Simulation summary

- hafnia [I4_1/acd]: r2SCANh computed least direct gap 5.35 eV, density 10.82 g/cm³ [experiment: HfO2 (monoclinic, P21/c): smallest direct gap = 5.61 eV (powder, 300 K, diffuse reflectance); HfO2 (tetragonal, P42/nmc): density = 10010 kg/m³, or 10.01 g/cm³]
- lithium gallium sulfide [I-42d]: HSE06 hybrid DFT computed least direct gap 4.22 eV [experiment: LiGaS2 (Pna21): band gap = 3.93 eV (300 K, optical absorption)]
- Ag1 Cr1 Te2 [R3m]: r2SCAN+rVV10 computed least direct gap 0.83 eV
- BaMg2Ga2N4 [Cm]: HSE06 hybrid DFT computed least direct gap 3.15 eV
- Hf4 Lu3 Nb3 O20 [P-1]: r2SCANh computed least direct gap 4.35 eV, energy above competing phases 36 meV/atom
- Al1 Li1 Sn5 [Imm2]: r2SCAN meta-GGA computed least direct gap 0.13 eV
- Ba3 Mg1 Te4 [I-43m]: DFT (PBE) computed least direct gap 1.55 eV
- Al1 Ba6 Ho3 O12 [R-3]: HSE06 hybrid DFT (remark: 4f levels left out) computed least direct gap 4.97 eV
- Pt3 S4 Tl2 [Immm]: HSE06 hybrid DFT computed least direct gap 1.60 eV
- Al1 Mn15 O24 [R-3]: r2SCAN+U computed least direct gap 0.27 eV
- cobalt metaborate [I-4]: r2SCAN+U computed least direct gap 3.92 eV
- chalcopyrite AgAlSe2 [I-42d]: HSE06 hybrid DFT computed least direct gap 2.35 eV [experiment: band gap = 2.55 eV]
- Cl2 F1 Fe1 [C2/c]: r2SCAN+U computed least direct gap 1.93 eV
- K3TlS2 [Pn-3m]: HSE06 hybrid DFT computed least direct gap 1.41 eV
- As1 Cl1 F4 [Cmcm]: HSE06 hybrid DFT computed least direct gap 5.40 eV
- Br2 I1 La2 [C2/m]: HSE06 hybrid DFT computed least direct gap 0.88 eV
- Ge1 Pt2 Si1 Te2 [P2_1]: r2SCAN+rVV10 computed least direct gap 0.80 eV
- Ni1 O6 Sb2 Tc1 [R3]: r2SCAN meta-GGA computed least direct gap 1.84 eV
- aluminum tetraoxycarbide [I-4]: HSE06 hybrid DFT computed least direct gap 4.94 eV
- CuMn6AsTe5 [Amm2]: r2SCAN meta-GGA computed least direct gap 1.02 eV
- RbLiMoO4 [P63]: DFT (PBE) computed least direct gap 4.49 eV
- lithium aluminium hydride [P2_1/c]: HSE06 hybrid DFT computed least direct gap 5.46 eV
- KH4F5 [C2221]: HSE06 hybrid DFT computed least direct gap 9.92 eV
- platinum ditelluride [P6_3/mmc]: HSE06 hybrid DFT computed least direct gap 0.76 eV [experiment: PtTe2 (layered 1T, P-3m1): band gap = 0.5 eV (monolayer, scanning tunneling spectroscopy)]